First-principles data

Crystal & Symmetry & Case & Functional & Remark & Result & observed \\
\hline
rhombohedral KBe2BO3F2 & R32, #155 & +1.6% uniaxial strain parallel to [11-20] & DFT-PBEsol & - & energy relative to the unstrained cell 1.738 meV/atom; uniaxial stress, positive in tension 3.108 GPa & - \\
rhombohedral ordered ScIn0.5Ga0.5O3 & R32, #155 & R32 ordering, 100% unlike pairs & SevenNet-0 (machine-learned potential) & - & transverse speed of sound in a polycrystal 3.431 km/s; elastic Debye temperature 503.3 K & - \\
TlRbH2 & P4/mmm & on the lattice of CsRbH2 & DFT-PBE & - & calculated smallest direct gap 1.153 eV & - \\
orthorhombic ordered Hf0.5Zr0.25Ti0.25O2 & Pmm2, #25 & - & DFT (LDA) & doubtful: it includes the strain energy of another functional's geometry & formation energy -3.69 eV/atom & - \\
hexagonal CrWN2 & P-6m2, #187 & under biaxial strain of -1.5% in the (0001) plane & DFT-PBEsol & - & lattice constant a 2.750 Å; lattice constant c 5.431 Å; density 12.31 g/cm³; mean distance to the nearest neighbour 2.073 Å; shortest distance from Cr to its first shell of neighbours 2.057 Å; longest distance from Cr to its first shell of neighbours 2.057 Å & - \\
KTaO3 & Pm-3m & - & DFT-r2SCAN & - & formation energy -2.93 eV/atom & formation enthalpy -1408 kJ/mol (perovskite, powder, calorimetry) \\
MgAl2H8 (magnesium aluminum hydride) & - & sheet & DFT-PBEsol & - & electron affinity 3.25 eV & - \\
cubic Pd3Al & Pm-3m, #221 & - & DFT-r2SCAN & - & volume 14.5 Å³/atom & - \\
tetragonal ordered InP0.5As0.5 & P-4m2, #115 & - & DFT-PBEsol & without LO-TO splitting & highest zone-center phonon 299 cm-1 & - \\
InTaN2O & C2/m & - & DFT-PBEsol & - & formation energy -1.00 eV/atom & - \\
SnS2 (tin(IV) sulfide) & - & sheet, under an in-plane biaxial strain of +4% & DFT-PBEsol & doubtful & hole mass (harmonic mean over directions) 1.828 m_e & - \\
ordered W0.5Mo0.5Se2 & - & sheet, under an in-plane biaxial strain of +1.6% & DFT-PBE & - & electron affinity 3.95 eV & - \\